Simulation summary

[r2SCAN] Nb5VMo2 (C2), -1.5% uniaxial strain along [100] (remark: without LO-TO splitting): highest zone-center phonon = 246 cm⁻¹
[r2SCAN] BSi2As (I-42d) (remark: without LO-TO splitting): highest zone-center phonon = 756 cm⁻¹
[r2SCAN] double perovskite Ba2ScTaO6 (Fm-3m) (remark: without LO-TO splitting): highest zone-center phonon = 812 cm⁻¹
[MACE-MPA-0 (machine-learned potential)] Zr2CuAs4 (P-4m2), +1.5% biaxial strain in the (001) plane (remark: without LO-TO splitting): highest zone-center phonon = 214 cm⁻¹
[r2SCAN+rVV10] Fe2Ga2S5 (P-3m1), +2.4% uniaxial strain along [11-20] (remark: not the ground state; without LO-TO splitting): highest zone-center phonon = 439 cm⁻¹
[LDA] Ti3PbB (Pm-3m), on the lattice of Ti3GaB (remark: without LO-TO splitting): highest zone-center phonon = 741 cm⁻¹
[r2SCAN] ordered InP0.6Sb0.4 (Imm2) (remark: without LO-TO splitting): highest zone-center phonon = 326 cm⁻¹
[PBEsol] RuRh2Ag (P3m1), on the lattice of RuCo2Ag (remark: without LO-TO splitting): highest zone-center phonon = 325 cm⁻¹
[PBEsol] Hf2CrIn (P4/mmm) (remark: doubtful: differences from other cells or methods may come from unequal k-meshes, smearings or other settings; without LO-TO splitting): highest zone-center phonon = 206 cm⁻¹
[r2SCAN] Ag2GaBO4 (I-4), +1.5% biaxial strain in the (001) plane (remark: without LO-TO splitting): highest zone-center phonon = 876 cm⁻¹
[r2SCAN] α-bismuth oxide, at 5 GPa (remark: without LO-TO splitting): highest zone-center phonon = 551 cm⁻¹
[r2SCAN] CaCu4Sb2 (R-3m) (remark: without LO-TO splitting): highest zone-center phonon = 195 cm⁻¹
[EAM (force field)] β1-Cu3Al, +1.5% uniaxial strain along [111] (remark: without LO-TO splitting): highest zone-center phonon = 401 cm⁻¹
[MACE-MPA-0 (machine-learned potential)] TaRu5 (Cmmm) (remark: without LO-TO splitting): highest zone-center phonon = 195 cm⁻¹
[GAM] Zr2CoRh (P4/mmm) (remark: without LO-TO splitting): highest zone-center phonon = 233 cm⁻¹
[PBEsol] orthorhombic yttrium indium oxide, +2.25% shear strain between [001] and [010] (remark: without LO-TO splitting): highest zone-center phonon = 613 cm⁻¹; vs experiment: unstrained YInO3 (P63cm): highest zone-centre phonon 611 cm⁻¹ (powder, 295 K, Raman)
[r2SCAN] Ni7Ag (Fm-3m), on the lattice of Pd7Ag (remark: without LO-TO splitting): highest zone-center phonon = 152 cm⁻¹
[HSE12] Ag2CdSiSSe3 (Cm), -1% biaxial strain in the (001) plane (remark: without LO-TO splitting): highest zone-center phonon = 491 cm⁻¹
[PBEsol] lithium zinc phosphate (LiZnPO4) (I-4) (remark: without LO-TO splitting): highest zone-center phonon = 996 cm⁻¹
[PET-OMAD-S (machine-learned potential)] La2Au3Si (Pmm2) (remark: doubtful: it relaxed to a cell whose proportions differ from the given one's by over 8%; without LO-TO splitting): highest zone-center phonon = 293 cm⁻¹
[HSE06] FeAl (Pm-3m) (remark: doubtful; without LO-TO splitting): highest zone-center phonon = 328 cm⁻¹
[PET-OMAD-S (machine-learned potential)] ordered In0.5Ga0.5P0.75Sb0.25 (Cmm2) (remark: without LO-TO splitting): highest zone-center phonon = 317 cm⁻¹
[PET-OMAD-S (machine-learned potential)] wurtzite cadmium sulfide (P63mc), -0.75% uniaxial strain along [1-100] (remark: without LO-TO splitting): highest zone-center phonon = 295 cm⁻¹; vs experiment: CdS (F-43m): highest zone-centre phonon 246 cm⁻¹ (film, 4.1 nm, 100 K, in situ resonant Raman)
[HISS] KAu2PSe4 (I222), at 1.5 GPa (remark: without LO-TO splitting): highest zone-center phonon = 466 cm⁻¹
[PBEsol] ordered Si0.5Sn0.5 (R-3m) (remark: without LO-TO splitting): highest zone-center phonon = 380 cm⁻¹
[PET-OMat-S (machine-learned potential)] Y3Fe2Cd (P4/mmm), on the lattice of Y3Fe2Zn (remark: without LO-TO splitting): highest zone-center phonon = 199 cm⁻¹
[PBEsol] ordered TaZrGe0.5Si0.5 (P4mm), on the lattice of Ta2V2GeSi (remark: without LO-TO splitting): highest zone-center phonon = 482 cm⁻¹
[PBEsol] SnPb3C2Ge2 (Pmm2), +0.8% biaxial strain in the (001) plane (remark: without LO-TO splitting): highest zone-center phonon = 467 cm⁻¹
[r2SCAN+D3(BJ)] ReMoS3Te (P3m1), at 1.5 GPa (remark: without LO-TO splitting): highest zone-center phonon = 464 cm⁻¹
[r2SCAN] Heusler TiCo2Al (Fm-3m) (remark: without LO-TO splitting): highest zone-center phonon = 352 cm⁻¹
[r2SCAN] NiB4 (R-3m), +2% biaxial strain in the (0001) plane, other dimensions held (remark: without LO-TO splitting): highest zone-center phonon = 935 cm⁻¹
[HSE06] Na2CsNbO4 (I-42m), -3% biaxial strain in the (001) plane, other dimensions held (remark: without LO-TO splitting): highest zone-center phonon = 845 cm⁻¹